First-principles data

As measured, unstrained ReO3 (Pm-3m) has a resistivity of 10 μΩ cm (300 K).
Q: What does PBEsol give for cubic rhenium trioxide (under uniaxial strain of +0.5% in the [111] direction)?
A: The ab-plane electron-phonon resistivity at 300 K is 5.221 μΩ cm, the c-axis resistivity due to electron-phonon scattering at 300 K is 5.141 μΩ cm, the λ is 0.201 and the average distance an electron travels between collisions at 300 K is 26.31 nm.

Task: estimate the r²SCAN result for trigonal LuNi$_2$P$_2$ [#164].
Answer: ab-plane electron-phonon resistivity at 300 K 22.54 μΩ cm, c-axis resistivity due to electron-phonon scattering at 300 K 34.42 μΩ cm, λ 0.596 and average distance an electron travels between collisions at 300 K 4.958 nm

Q: What does r²SCAN give for tetragonal CaHfNbIr$_2$ [#119]?
A: The ab-plane electron-phonon resistivity at 300 K is 25.18 μΩ cm, the c-axis resistivity due to electron-phonon scattering at 300 K is 24.27 μΩ cm, the λ is 0.241 and the average distance an electron travels between collisions at 300 K is 8.262 nm.

Task: estimate the r²SCAN result for tetragonal SrRuCoAs$_2$ [#119].
Answer: ab-plane electron-phonon resistivity at 300 K 32.02 μΩ cm, c-axis resistivity due to electron-phonon scattering at 300 K 80.97 μΩ cm, λ 0.329 and average distance an electron travels between collisions at 300 K 5.769 nm

Task: estimate the r²SCAN result for tetragonal VPtAl$_2$ [#123].
Answer: ab-plane electron-phonon resistivity at 300 K 13.45 μΩ cm, c-axis resistivity due to electron-phonon scattering at 300 K 18.25 μΩ cm, λ 0.245 and average distance an electron travels between collisions at 300 K 8.587 nm

Q: What does r²SCAN give for tetragonal CaRhSn$_3$ [#107]?
A: The ab-plane electron-phonon resistivity at 300 K is 43.33 μΩ cm, the c-axis resistivity due to electron-phonon scattering at 300 K is 27.13 μΩ cm, the λ is 0.517 and the average distance an electron travels between collisions at 300 K is 6.436 nm.

Task: estimate the PBEsol result for SrZn2PtGe [I4mm] (on the lattice of SrMg2PtGe).
Answer: ab-plane electron-phonon resistivity at 300 K 37.62 μΩ cm, c-axis resistivity due to electron-phonon scattering at 300 K 20.56 μΩ cm, λ 0.609 and average distance an electron travels between collisions at 300 K 5.277 nm

Experimentally, NiSi2 (Fm-3m) has a resistivity of 50 μΩ cm (approximate) and a resistivity of 50 μΩ cm (295 K).
Task: estimate the r²SCAN result for tetragonal nickel disilicide [#140].
Answer: ab-plane electron-phonon resistivity at 300 K 12.30 μΩ cm, c-axis resistivity due to electron-phonon scattering at 300 K 18.39 μΩ cm, λ 0.332 and average distance an electron travels between collisions at 300 K 11.10 nm

Q: What does PBEsol give for tetragonal Y$_4$Sc [#87] (lattice parameters set to La$_4$Sc values)?
A: The ab-plane electron-phonon resistivity at 300 K is 66.28 μΩ cm, the c-axis resistivity due to electron-phonon scattering at 300 K is 48.56 μΩ cm, the λ is 0.537 and the average distance an electron travels between collisions at 300 K is 2.322 nm.

Task: estimate the r²SCAN result for rhombohedral Ta$_2$V$_2$W$_3$ [#166].
Answer: ab-plane electron-phonon resistivity at 300 K 12.04 μΩ cm, c-axis resistivity due to electron-phonon scattering at 300 K 12.79 μΩ cm, λ 0.563 and average distance an electron travels between collisions at 300 K 5.814 nm

Q: What does r²SCAN give for tetragonal Hf$_2$Sn [#140] (lattice parameters set to Hf$_2$Ge values)?
A: The ab-plane electron-phonon resistivity at 300 K is 27.19 μΩ cm, the c-axis resistivity due to electron-phonon scattering at 300 K is 12.08 μΩ cm, the λ is 0.209 and the average distance an electron travels between collisions at 300 K is 13.72 nm.

Task: estimate the r²SCAN result for tetragonal MgNiP [#139].
Answer: ab-plane electron-phonon resistivity at 300 K 8.370 μΩ cm, c-axis resistivity due to electron-phonon scattering at 300 K 28.66 μΩ cm, λ 0.157 and average distance an electron travels between collisions at 300 K 18.86 nm

Q: What does r²SCAN give for tetragonal SrCu$_2$GeP [#107]?
A: The ab-plane electron-phonon resistivity at 300 K is 15.03 μΩ cm, the c-axis resistivity due to electron-phonon scattering at 300 K is 19.72 μΩ cm, the λ is 0.271 and the average distance an electron travels between collisions at 300 K is 12.20 nm.

Q: What does r²SCAN give for tetragonal SrRuP [#129]?
A: The ab-plane electron-phonon resistivity at 300 K is 27.27 μΩ cm, the c-axis resistivity due to electron-phonon scattering at 300 K is 60.86 μΩ cm, the λ is 0.244 and the average distance an electron travels between collisions at 300 K is 10.63 nm.

Q: What does r²SCAN give for tetragonal CaPdAgSi$_2$ [#119]?
A: The ab-plane electron-phonon resistivity at 300 K is 19.21 μΩ cm, the c-axis resistivity due to electron-phonon scattering at 300 K is 11.14 μΩ cm, the λ is 0.411 and the average distance an electron travels between collisions at 300 K is 8.319 nm.

As measured, In (I4/mmm) has a resistivity of 8.33 μΩ cm (in the basal plane, 298 K) and an electron–phonon coupling constant of 0.69 (by McMillan's formula, inverted McMillan formula from Tc and the Debye temperature). As measured, In (tetragonal, I4/mmm) has a resistivity of 8 μΩ cm (single crystal, along c, 298 K).
Task: estimate the PBEsol result for hcp indium.
Answer: ab-plane electron-phonon resistivity at 300 K 12.24 μΩ cm, c-axis resistivity due to electron-phonon scattering at 300 K 9.271 μΩ cm, λ 1.161 and average distance an electron travels between collisions at 300 K 6.889 nm